First-principles data

With PBEsol+DMFT, we obtain for Na2InFeO4 in P2/m a calculated band gap of 3.17 eV.
With sX-LDA, we obtain for indium bismuthide (InBi) in No. 129 (-3.6% equibiaxial strain in (100)) a calculated band gap of 0.00 eV.
With hybrid DFT (HSE06), we obtain for wurtzite InSb in P63mc (+3.38% shear strain between [11-20] and [0001]) a calculated band gap of 0.29 eV. Experimentally, unstrained InSb (F-43m) has a band gap of 0.17 eV (298 K).
Calculations on AlP5N5As in No. 187 with HSE06+D3(BJ) yield a calculated band gap of 0.00 eV.
Calculations on triuranium octoxide (U3O8) in No. 65 (relaxed from Cmmm) with DFT (r2SCAN) yield a calculated band gap of 0.26 eV. When U3O8 (Amm2) is measured, the band gap is 1.89 eV (film, UV-vis spectroscopy).
Calculations on In8Se3 in No. 166 (same cell size and shape as Bi8Se3) with DFT (LDA) yield a calculated band gap of 0.00 eV.
With r2SCAN+rVV10, we obtain for CF4 in Cmc21 (at 2 GPa) a calculated band gap of 10.53 eV.
With DFT (r2SCAN), we obtain for Ti2Rh4Ni2B in I4/mmm (+1% uniaxial strain along [110]) a calculated band gap of 0.00 eV.
With r2SCAN+D3(BJ), we obtain for ZrNb2ReS8 in P3m1 (+4.5% shear strain between [1-100] and [11-20]) a calculated band gap of 0.00 eV.
With DFT (PBEsol), we obtain for Y3AgCd2 in No. 164 a calculated band gap of 0.00 eV.
Calculations on C4H2N4S4 in C2/c (at 1.5 GPa) with HSE06+D3 yield a calculated band gap of 4.38 eV.
Calculations on lead(IV) sulfide (PbS2) in No. 129 with DFT (PBEsol) yield a calculated band gap of 0.00 eV.
With hybrid DFT (HSE06), we obtain for sodium yttrium oxide (NaYO2) in No. 141 a calculated band gap of 6.00 eV.
With PBEsol+SOC, we obtain for URh2Si2 in I4/mmm (+3.6% biaxial strain in the (110) plane, other dimensions held) a calculated band gap of 0.00 eV.
With hybrid DFT (HSE06), we obtain for delafossite AgAlO2 in R-3m a calculated band gap of 2.83 eV. In experiments on it, the band gap is 3.2 eV (3-layer polytype, powder, diffuse reflectance).
Calculations on Ta7Co in Im-3m (on the lattice of V7Co) with HISS yield a calculated band gap of 0.00 eV.
Calculations on calcium fluoride (CaF2) in No. 136 with DD-RSH-CAM yield a calculated band gap of 13.49 eV. Measurements on CaF2 (Fm-3m) find a band gap of 11.6 eV (band edge from absorption shoulder above the 11.2 eV exciton peak, VUV optical spectroscopy).
Calculations on Ce2AgAuSn2 in No. 156 with WC yield a calculated band gap of 0.00 eV.
Calculations on LaLuH2O2S2 in No. 6 with r2SCAN0 yield a calculated band gap of 4.71 eV.
Calculations on C2N2O6S2 in No. 15 (P = 6 GPa) with mBEEF yield a calculated band gap of 4.07 eV.
With r2SCAN50, we obtain for Cd2ZnSSe2 in Cmc21 (-2.4% uniaxial strain along [100]) a calculated band gap of 4.42 eV.
With hybrid DFT (HSE06), we obtain for Pb3Sn3Se4Te2 in No. 12 (shear strain of +4.5% between the [010] and [001] directions) a calculated band gap of 0.00 eV.
Calculations on C16Co2F24S8 in No. 2 with r2SCAN0 yield a calculated band gap of 2.40 eV.
Calculations on ScIn3Se4Te2 in Cm (on the lattice of ScSb3Se4Te2) with B3LYP yield a calculated band gap of 0.95 eV.
Calculations on Lu2Sc6SbAs7 in Imm2 with mBJ yield a calculated band gap of 0.00 eV.
Calculations on SiSb4Se7 in No. 164 (same cell size and shape as SiBi4Se7) with PBE0-1/3+SOC yield a calculated band gap of 1.16 eV.
Calculations on Cr4BC in No. 97 (+1.6% equibiaxial strain in (001)) with DFT (LDA) yield a calculated band gap of 0.00 eV.
Calculations on C10H12N4O5Se in No. 1 with HSE06+D3 yield a calculated band gap of 4.10 eV.
Calculations on Hf5Cd4Al in No. 123 with HSE12s+SOC yield a calculated band gap of 0.00 eV.
With DFT (r2SCAN), we obtain for MgSc2TiO in No. 123 a calculated band gap of 0.00 eV.
With hybrid DFT (HSE06), we obtain for CaPb2Br6 in R-3m a calculated band gap of 3.52 eV.
Calculations on Zr2HfSn2Se10 in P3m1 with r2SCAN+rVV10 yield a calculated band gap of 0.66 eV.